| Formula | Space group | observed | Theory | Result |
|---|---|---|---|---|
| LiSr4B3N6 | Im-3m | volume 14.80 Å³/atom (diffraction) | DFT-PBEsol | volume 14.4 Å³ per atom |
| orthorhombic CsCuSSiTe<sub>2</sub> | #20 | - | DFT-PBEsol | density 4.65 g/cm³; energy above competing phases 85 meV/atom |
| orthorhombic AlO<sub>3</sub>Y | - | AlO3Y (P63/mmc): volume 12.34 Å³/atom (diffraction) | hybrid DFT (HSE06) | volume 10.1 Å³ per atom |
| Ti2O | P42/mnm | - | DFT (r2SCAN) | calculated band gap 0.00 eV |